Computed values

CaCdZnS$_3$ in P3m1, #156 / HSE06@PBE / computed E$_{gap}$: 2.4 eV
RuCu$_2$ in Fm$\bar{3}$m, #225 / PBE / density of states at the Fermi level: 0.545 states/eV per atom / spin polarization near E$_F$: -44.39 % / elastic constant C$_{11}$: 125.5 GPa / elastic constant C$_{12}$: 121.5 GPa / elastic constant C$_{44}$: -5.27 GPa / highest spin magnetic moment among all atomic sites: 1.433 Bohr magnetons
La$_3$Tl in Pm$\bar{3}$m, #221 / LDA+SOC / D(E) averaged from about 0.2 eV below to about 0.2 eV above E$_F$: 1.360 states/eV per atom
Si, two-dimensional structure / HSE06 / work function Φ: 4.7 eV
Pb$_2$SnTiO$_6$ in R3m, #160, -2% biaxial strain in the (0001) plane / PET-OMAD-S (machine-learned potential) / strain energy: 9.377 meV atom⁻¹ / average in-plane stress (tensile positive): -5.933 GPa
NaNiVO4 in Cmcm / PET-OMat-S (machine-learned potential) / average volume per atom: 12 A^3/atom
Cu4MgSi in P-6m2, at 10 GPa / PBEsol / average volume per atom: 12 A^3/atom
YTaO$_4$ in P$\bar{4}$m2, #115 / MACE-MPA-0 (machine-learned potential) / average volume per atom: 12 A^3/atom [measured: YTaO4 (P2/c): volume 12.25 Å³/atom (diffraction)]
ScZnInO$_4$ in R3m, #160 / MACE-MPA-0 (machine-learned potential) / elastic constant C$_{44}$: 52.47 GPa / Poisson's ratio ν$_H$ in the Hill approximation: 0.341 / longitudinal sound velocity v$_l$ (polycrystalline): 6.189 km s⁻¹ / transverse sound velocity v$_t$ of the polycrystalline aggregate: 3.042 km s⁻¹ / Debye temperature derived from elastic moduli: 430.2 K
Cd$_2$STe in R$\bar{3}$m, #166 / LDA / Debye temperature derived from elastic moduli: 239.4 K
Mo$_4$S$_5$Te$_3$ in Pm, #6, +3% uniaxial strain along [010] / PBE+D3(BJ) / strain energy: 8.706 meV atom⁻¹ / uniaxial tensile stress (negative in compression): 4.672 GPa
MoSeTe, two-dimensional structure, +1.2% uniaxial strain in its plane, at right angles to a shortest lattice vector / HSE06@PBE / IP: 5.1 eV
zinc-blende GaSb in F-43m, -2.4% uniaxial strain along [001], other dimensions held / LDA / average nearest-neighbour interatomic distance: 2.602 Å / shortest center-to-vertex distance in the Ga coordination polyhedron: 2.602 Å / longest center-to-vertex distance in the Ga coordination polyhedron: 2.602 Å
PbHgS$_2$ in P3m1, #156, on the lattice of PbHgSe2 / HSE06 / computed E$_{gap}$: 1.1 eV
ZrTiN2 in P-6m2 / r2SCAN / average volume per atom: 11 A^3/atom
Li2HgCrF7 in Ima2 / r2SCAN / magnetization M: 0.3 μ_B/atom